DFT results

Formula; Symmetry; Theory; Remark; Result; experimental value
tetradymite-type Sb2Te2Se; R-3m; HSE06+D3; -; calculated band gap 0.30 eV; band gap 0.34 eV (296 K, optical transmission)
AuBe5-type ZrNi5; -; r2SCAN0; -; lattice constant a 6.752 Å; a = 6.707 Å (AuBe5 type, powder)
monoclinic TlGaSe2; C2/c; BLYP; it relaxed far from the starting structure; "lattice constant a 11.353 Å; lattice constant b 11.417 Å; lattice constant c 16.633 Å; cell angle β 100.01 degrees"; a = 10.772, b = 10.771, c = 15.636 Å (monoclinic layered, literature crystal structure, on the paper's own axes)
In1 K1 O6 Te2; #62; BEEF-vdW; -; "lattice constant a 13.682 Å; lattice constant b 5.934 Å; lattice constant c 8.691 Å"; a = 13.304, b = 5.834, c = 8.251 Å (298 K, diffraction, on the paper's own axes)